Computed values

HSE06@PBE predicts that rhombohedral Li2MgSi2O6 in #148 (P = 9 GPa) has a computed energy gap of 8.44 eV.

MACE-MPA-0 (machine-learned potential) predicts that rhombohedral Ga4AlIn3As8 in #160 (remark: without LO-TO splitting) has a highest Γ-point phonon frequency of 326 1/cm.

r²SCAN predicts that monoclinic MgCd3ZnTe5 in #8 ((001) in-plane biaxial strain of -1%) has a direction-averaged hole mass mh (harmonic mean) of 0.265 m0, an E_strain of 1.282 meV/atom and a direction-averaged in-plane stress σip (positive for tension) of -0.567 GPa.

Measurements on unstrained GaP (F-43m) find a volume of 20.24 Å³/atom (diffraction). PET-MAD-S 1.6 (machine-learned potential) gives hexagonal GaP ((0001) in-plane biaxial strain of -1%) an atomic volume of 19.9 Å3/atom.

HSE06 predicts that a two-dimensional (2D) nanosheet of MnI2 (remark: not the ground state) has a computed energy gap of 3.08 eV.

As measured, CsPbBr3 (Pnma) has a volume of 39.66 Å³/atom (293 K, diffraction). r²SCAN predicts that orthorhombic CsPbBr3 has an atomic volume of 38.5 Å3/atom.

PET-OMat-S (machine-learned potential) predicts that orthorhombic ordered Sn0.5Ge0.5O2 in #65 ((001) in-plane biaxial strain of +2%) (remark: without LO-TO splitting) has a highest Γ-point phonon frequency of 703 1/cm.

PET-OMat-S (machine-learned potential) predicts that rhombohedral Ta3MoVC5 in #160 has an atomic volume of 10.7 Å3/atom.